Computed values

At the HSE06 level, TaNO [C2/m] shows a computed E_gap of 3.38 eV. In experiments on it, the band gap is 2.03 eV (powder, optical). According to HSE06, NbRu4Al3 [Cmmm] (-0.8% biaxial strain in the (100) plane) has a computed E_gap of 0.00 eV. According to r2SCAN, SnAg2BeSe4 [I-42m] ((001)-plane biaxial strain: +2%) has an atomic volume of 24.9 Å3/atom. According to rSCAN, WC-type RuB (under 4.5 GPa) has an atomic volume of 9.9 Å3/atom. At the DD-RSH-CAM level, Li2MgCl2Br2 [Cmmm] shows a computed E_g^dir of 7.787 eV. According to r2SCAN, PtIrGe2Si2 [R-3m] (+2.4% biaxial strain in (0001), no Poisson relaxation) has a mean nearest-neighbor separation of 2.551 Å, a smallest first-neighbour distance of germanium of 2.567 Å and a maximum first-shell Ge–neighbour separation r_max of 2.578 Å. According to RPA@PBEsol, D03 Fe3Ge (remark: doubtful: it includes the strain energy of another functional's geometry) has an E_f of -0.09 eV/atom. According to r2SCAN, HfZr2Pt4Bi4 [Ama2] has an E_f of -0.76 eV/atom.